Sc5Al2N7 (space group R-3m), +1% biaxial strain in the (0001) plane by HISS → theoretical electronic band gap 1.89 eV
Cs2PbCl2At2 (space group I4/mmm, no. 139), pressurized to 6 GPa by DFT-PBEsol → theoretical electronic band gap 1.67 eV
BiInS3 (space group P21/m, no. 11), (010) biaxial strain, ε = +0.8% by DFT-PBEsol → theoretical electronic band gap 1.25 eV; vs experiment: BiInS3 (Pnma): band gap 1.3 eV (film, 500 nm, optical absorption)
RhAg2 (space group I4/mmm, no. 139) by DFT-HSE06 → theoretical electronic band gap 0.00 eV
InGa6As5Sb2 (space group Imm2, no. 44), +2% (001) biaxial strain, out-of-plane dimension fixed by HSEsol → theoretical electronic band gap 0.35 eV
BaMg2S3 (space group Immm, no. 71) by DD-RSH-CAM → theoretical electronic band gap 3.39 eV
Na2LiTaS4 (space group P-42m, no. 111), uniaxial strain ε = +1% along [100] by TPSSh → theoretical electronic band gap 4.03 eV
AlBN2 (space group P3m1, no. 156) by TPSS → theoretical electronic band gap 4.24 eV
KAgC2 (space group P4/mmm, no. 123) by DFT-r2SCAN → theoretical electronic band gap 2.54 eV
RbCrS2 (space group R3m, no. 160) by HISS → theoretical electronic band gap 2.92 eV
Ti2AlN (space group P63/mmc), +1% uniaxial strain along [1-100] by rVV10 → theoretical electronic band gap 0.00 eV; vs experiment: unstrained Ti2AlN (MAX phase, P63/mmc): band gap 0 eV (a metal, no gap)
ordered Si0.5Sn0.5 (space group P63mc, no. 186), (0001) biaxial strain, ε = -0.5% by DSH → theoretical electronic band gap 0.94 eV
Cs2NaFeCl6 double perovskite (space group Fm-3m), +2.25% shear strain between [001] and [110] by mBEEF → theoretical electronic band gap 1.61 eV; vs experiment: Cs2NaFeCl6 (Fm-3m): optical gap 2.48 eV (at 90 K, by optical absorption, on a single crystal)
AuNi2In (space group F222) by DFT-HSE06 → theoretical electronic band gap 0.00 eV
InGa2AlP4 (space group I-4) by DSH → theoretical electronic band gap 2.42 eV
BaZnAsH (space group P3m1, no. 156), at the lattice parameters of BaZnPH by DFT-HSE06 → theoretical electronic band gap 2.01 eV
In5AlP5As (space group P3m1, no. 156) by DFT-PBEsol → theoretical electronic band gap 0.46 eV
Ga2AlN3 (space group P-3m1, no. 164) by DFT-r2SCAN → theoretical electronic band gap 2.25 eV; vs experiment: Ga2AlN3 (alloy, P63mc): band gap 4.09 eV (film, photoluminescence peak)
1T-SnS2, (0001) biaxial strain, ε = -1.5% by HSE06+D3(BJ) → theoretical electronic band gap 2.33 eV; vs experiment: SnS2 (P-3m1): band gap 2.1 eV (n-type)
Sn3Se2I2 (space group C2/m) by Hartree-Fock → theoretical electronic band gap 5.09 eV
Sc4N3 (space group Pm-3m, no. 221) by LAK → theoretical electronic band gap 0.00 eV
Ti2NbN3 (space group Immm) by DFT-PBEsol → theoretical electronic band gap 0.00 eV
Mg3CuAg2 (space group P4/mmm, no. 123) by DFT-HSE06 → theoretical electronic band gap 0.00 eV
Hg2ZnSeTe2 (space group Imm2, no. 44), pressurized to 3 GPa by r2SCANh+SOC → theoretical electronic band gap 0.38 eV
CaLaCu4 (space group Imm2) by DFT-HSE06 → theoretical electronic band gap 0.00 eV
Hf2TiC2 (space group R-3m, no. 166) by WC → theoretical electronic band gap 0.00 eV
Al2SnSi3O11 (space group P1, no. 1) by DD-r2SCANH → theoretical electronic band gap 6.34 eV
Pb2TeBr2 (space group C2/m, no. 12) by DD-r2SCANH → theoretical electronic band gap 2.57 eV
ordered YSc0.5In0.5N2 (space group P4/mmm, no. 123) by DFT-r2SCAN → theoretical electronic band gap 0.23 eV
CdZn2S2Se (space group I-4m2, no. 119) by DFT-HSE06 → theoretical electronic band gap 2.43 eV
V5Ni (space group P2/m, no. 10), (001) biaxial strain, ε = +1% by DFT-r2SCAN → theoretical electronic band gap 0.00 eV
ordered In0.2Ga0.4Al0.4P (space group Imm2, no. 44) by MN12-SX → theoretical electronic band gap 2.06 eV